With r2SCAN, we obtain for LiYO2 (Pnma) a volume of 12.4 Å^3/atom. In the lab, LiYO2 (P21/c) shows a volume of 12.87 Å³/atom (diffraction).

Calculations on Br$_{8}$K$_{6}$Yb (Fm$\bar{3}$m) with r2SCAN+rVV10 yield a volume of 36.6 Å^3/atom.

Calculations on Cl$_{4}$IrNa (C2/m) with r2SCAN+rVV10 yield a volume of 22.1 Å^3/atom.

Calculations on K2CeMgSe4 (P2/m) with r2SCAN+rVV10 yield a volume of 27.9 Å^3/atom.

Calculations on CoMnO$_{8}$Pa$_{2}$ (I$\bar{4}$) with r2SCAN+U yield a volume of 12.2 Å^3/atom.

With r2SCAN, we obtain for Cu$_{3}$S$_{4}$Ti (P$\bar{4}$3m) a volume of 18.4 Å^3/atom.

With r2SCAN, we obtain for Ba$_{3}$Pd$_{2}$Zn$_{2}$ (Immm) a volume of 30.1 Å^3/atom.

With r2SCAN, we obtain for Ag3Zn2F8 (C2/m) a volume of 14.5 Å^3/atom.